formula & symmetry & system & method & volume [Å³/atom] & measured \\
\hline
Li7Ag2N3 & R-3m & - & PBE & 12 & - \\
trigonal PbSi2CGe2 & P3m1, no. 156 & +0.8% (0001) biaxial strain & r2SCAN+rVV10 & 19 & - \\
orthorhombic Ag6SnSb & Pmm2, no. 25 & - & PBEsol & 18 & - \\
Al2O3 & R3m & - & rigid-ion Morse (force field) & 9 & Al2O3 (R-3c): volume = 8.50 Å³/atom (diffraction) \\
monoclinic Ga4Al2P5Sb & Cm, no. 8 & -0.8% (010) biaxial strain & GFN1-xTB (tight binding) & 23 & - \\
monoclinic Sn2SeTe & C2/m, no. 12 & - & PET-MAD-S 1.6 (machine-learned potential) & 30 & - \\
monoclinic WMoO6 & P21/m, no. 11 & +3% (001) biaxial strain & PET-MAD-S 1.6 (machine-learned potential) & 15 & - \\
trigonal NbRuCN & P3m1, no. 156 & - & rSCAN & 11 & - \\
BaAl2HfO6 & P4/mmm & - & r2SCAN & 10 & - \\
tetragonal Cu4CdZnSn2S8 & P-42m, no. 111 & +1% (001) biaxial strain & PBEsol & 20 & - \\
trigonal Cd3Hg3Se2Te4 & P3m1, no. 156 & - & Stillinger-Weber (force field) & 32 & - \\
orthorhombic RuCuAl2 & Cmmm, no. 65 & -1.5% (100) biaxial strain & PBEsol & 13 & - \\